{"formula": "Cu2CsCl3", "sg": "Cmcm", "xc": "HSE", "theoretical E_g^dir [eV]": 3.57, "mass per unit volume [g/cm³]": 3.60, "experiment": "Cu2CsCl3 (Cmcm): optical gap 4.33 eV (film, 90 K, optical absorption)"}
{"formula": "IrReHf2", "sg": "Fm-3m", "xc": "r²SCAN", "mass per unit volume [g/cm³]": 17.67, "energy above the lowest-energy combination of other phases [meV/atom]": -73, "crystal binding energy relative to isolated atoms [eV per atom]": 7.65, "DOS(E_F) [per eV per atom]": 0.14}
{"formula": "ScMnLiSe3", "sg": "P6_322", "xc": "r2SCAN+rVV10", "mass per unit volume [g/cm³]": 4.75, "energy above the lowest-energy combination of other phases [meV/atom]": 42, "crystal binding energy relative to isolated atoms [eV per atom]": 4.39}
{"formula": "MnAg2F6", "sg": "P-31m", "xc": "r2SCAN+U", "cell volume per atom [Å³/atom]": 13.7}